Ti-Mn-W-Co compound Ti8MnWCo2 [No. 12]; r²SCAN; unit-cell edge length a 8.614 angstrom; lattice parameter b 8.637 angstrom; c lattice constant 5.213 angstrom; density 6.942 g cm⁻³; average nearest-neighbor distance 2.570 angstrom; β angle of the conventional unit cell 114.2 °
Fe2Pt2PdNi2 [C2/m], +1% uniaxial strain along [001]; PBEsol; unit-cell edge length a 8.173 angstrom; lattice parameter b 3.717 angstrom; c lattice constant 5.970 angstrom; density 13.46 g cm⁻³; average nearest-neighbor distance 2.554 angstrom; shortest center-to-vertex distance in the Pd coordination polyhedron 2.593 angstrom
mercury phosphide (HgP2) [No. 194], +1% (0001) biaxial strain; HSE06+D3; unit-cell edge length a 3.280 angstrom; c lattice constant 14.84 angstrom; density 6.309 g cm⁻³; average nearest-neighbor distance 2.589 angstrom; shortest center-to-vertex distance in the Hg coordination polyhedron 3.280 angstrom; d_max from Hg to its first coordination shell 3.638 angstrom
Mg-Au-Ag compound Mg2Au3Ag4 [No. 12], at a pressure of 10 GPa; r²SCAN; unit-cell edge length a 9.138 angstrom; lattice parameter b 3.987 angstrom; c lattice constant 8.469 angstrom; density 12.30 g cm⁻³; average nearest-neighbor distance 2.777 angstrom; shortest center-to-vertex distance in the Au coordination polyhedron 2.761 angstrom
magnesium iridium zinc oxide (MgIrZn2O6) [No. 146], at a pressure of 5 GPa; r²SCAN; unit-cell edge length a 5.132 angstrom; c lattice constant 13.41 angstrom; density 7.220 g cm⁻³; average nearest-neighbor distance 1.944 angstrom; shortest center-to-vertex distance in the Ir coordination polyhedron 1.928 angstrom; d_max from Ir to its first coordination shell 1.938 angstrom
Au7Ag2In2 [C2/m], +0.5% uniaxial strain along [001]; r²SCAN; unit-cell edge length a 9.127 angstrom; lattice parameter b 9.823 angstrom; c lattice constant 5.371 angstrom; density 14.26 g cm⁻³; average nearest-neighbor distance 2.773 angstrom; shortest center-to-vertex distance in the Au coordination polyhedron 2.739 angstrom
Pd-Ni compound PdNi2 [No. 164], +1.5% (0001) biaxial strain; PBEsol; unit-cell edge length a 2.637 angstrom; c lattice constant 6.091 angstrom; density 10.13 g cm⁻³; average nearest-neighbor distance 2.475 angstrom; shortest center-to-vertex distance in the Ni coordination polyhedron 2.411 angstrom; d_max from Ni to its first coordination shell 2.637 angstrom
sodium lithium zinc oxide (NaLiZnO2) [No. 156]; HSE06; unit-cell edge length a 3.283 angstrom; c lattice constant 5.822 angstrom; density 3.891 g cm⁻³; average nearest-neighbor distance 2.048 angstrom; shortest center-to-vertex distance in the O coordination polyhedron 1.914 angstrom; d_max from O to its first coordination shell 2.015 angstrom
HfSc2PdCu2Zn3 [No. 38], -1.5% (001) biaxial strain; r²SCAN; unit-cell edge length a 3.350 angstrom; lattice parameter b 12.05 angstrom; c lattice constant 7.185 angstrom; density 7.996 g cm⁻³; average nearest-neighbor distance 2.617 angstrom; shortest center-to-vertex distance in the Sc coordination polyhedron 2.732 angstrom
Mo-Pd compound MoPd2 [No. 63]; r²SCAN; unit-cell edge length a 8.275 angstrom; lattice parameter b 4.835 angstrom; c lattice constant 4.467 angstrom; density 11.47 g cm⁻³; average nearest-neighbor distance 2.740 angstrom
Ta-Ru compound TaRu [No. 123]; r²SCAN; unit-cell edge length a 3.053 angstrom; c lattice constant 3.385 angstrom; density 14.84 g cm⁻³; average nearest-neighbor distance 2.743 angstrom [measured: a = 3.155, c = 3.206 Å (diffraction), density 14.83 g/cm³ (L1_0)]
Fe3Co2Ni7 [C2]; PBEsol; unit-cell edge length a 8.507 angstrom; lattice parameter b 4.945 angstrom; c lattice constant 6.035 angstrom; density 9.107 g cm⁻³; average nearest-neighbor distance 2.449 angstrom; β angle of the conventional unit cell 90.50 °
ordered MoS0.75Se0.25Te [No. 156], +1.5% (0001) biaxial strain; rev-vdW-DF2; unit-cell edge length a 3.409 angstrom; c lattice constant 26.38 angstrom; density 6.689 g cm⁻³; average nearest-neighbor distance 2.599 angstrom; shortest center-to-vertex distance in the Mo coordination polyhedron 2.463 angstrom; d_max from Mo to its first coordination shell 2.714 angstrom
ordered MoSe1.5Te0.5 [No. 160]; rVV10; unit-cell edge length a 3.420 angstrom; c lattice constant 40.01 angstrom; density 6.838 g cm⁻³; average nearest-neighbor distance 2.606 angstrom
gadolinium aluminum oxide (Gd3AlO) [No. 115], at a pressure of 6 GPa; PBEsol; unit-cell edge length a 4.629 angstrom; c lattice constant 4.632 angstrom; density 8.612 g cm⁻³; average nearest-neighbor distance 2.506 angstrom; shortest center-to-vertex distance in the Al coordination polyhedron 3.270 angstrom; d_max from Al to its first coordination shell 3.279 angstrom
lead magnesium sulfide (PbMgS2) [No. 166], at a pressure of 1.5 GPa; r²SCAN; unit-cell edge length a 3.890 angstrom; c lattice constant 19.71 angstrom; density 5.702 g cm⁻³; average nearest-neighbor distance 2.715 angstrom; average Mg-site bond length (6 nearest neighbors) 2.640 angstrom
Sr-Zn-Sn compound Sr3Zn2Sn2 [No. 71]; r²SCAN; unit-cell edge length a 4.601 angstrom; lattice parameter b 4.888 angstrom; c lattice constant 19.31 angstrom; density 4.827 g cm⁻³; average nearest-neighbor distance 2.939 angstrom; shortest center-to-vertex distance in the Zn coordination polyhedron 2.472 angstrom
calcium iron lead carbide (Ca2Fe2Pb2C) [No. 12], -3% (001) biaxial strain; r²SCAN; unit-cell edge length a 11.03 angstrom; lattice parameter b 4.095 angstrom; c lattice constant 7.461 angstrom; density 7.431 g cm⁻³; average nearest-neighbor distance 2.248 angstrom; shortest center-to-vertex distance in the C coordination polyhedron 1.744 angstrom
cubic antiperovskite Ca3GeO [No. 221]; r²SCAN; unit-cell edge length a 4.715 angstrom; density 3.308 g cm⁻³; average nearest-neighbor distance 2.553 angstrom; shortest center-to-vertex distance in the O coordination polyhedron 2.358 angstrom; d_max from O to its first coordination shell 2.358 angstrom [measured: a = 4.728 Å (diffraction)]
GeMg4O5 [No. 139], at a pressure of 10 GPa; r²SCAN; unit-cell edge length a 3.008 angstrom; c lattice constant 21.30 angstrom; density 4.305 g cm⁻³; average nearest-neighbor distance 2.050 angstrom; shortest center-to-vertex distance in the Mg coordination polyhedron 2.019 angstrom; d_max from Mg to its first coordination shell 2.247 angstrom
cobalt platinum nickel silicide (CoPtNi2Si5) [No. 44], +1.5% (001) biaxial strain; r²SCAN; unit-cell edge length a 3.835 angstrom; lattice parameter b 3.845 angstrom; c lattice constant 16.37 angstrom; density 7.042 g cm⁻³; average nearest-neighbor distance 2.306 angstrom; shortest center-to-vertex distance in the Pt coordination polyhedron 2.479 angstrom
ordered Cd0.5Hg0.5S0.5Se0.5 [No. 156]; r²SCAN; unit-cell edge length a 4.269 angstrom; c lattice constant 6.976 angstrom; density 6.396 g cm⁻³; average nearest-neighbor distance 2.593 angstrom; shortest center-to-vertex distance in the S coordination polyhedron 2.571 angstrom; d_max from S to its first coordination shell 2.575 angstrom
Ba-Pt-Au-Zn compound Ba4Pt2AuZn [No. 187], +0.8% (11-20) biaxial strain; r²SCAN; unit-cell edge length a 4.687 angstrom; c lattice constant 16.89 angstrom; density 6.257 g cm⁻³; average nearest-neighbor distance 3.018 angstrom; shortest center-to-vertex distance in the Au coordination polyhedron 2.695 angstrom; d_max from Au to its first coordination shell 2.696 angstrom
SnReS4 [C2/m], at 4 GPa; r²SCAN+rVV10; unit-cell edge length a 12.10 angstrom; lattice parameter b 3.358 angstrom; c lattice constant 6.415 angstrom; density 6.342 g cm⁻³; average nearest-neighbor distance 2.401 angstrom; shortest center-to-vertex distance in the Re coordination polyhedron 2.346 angstrom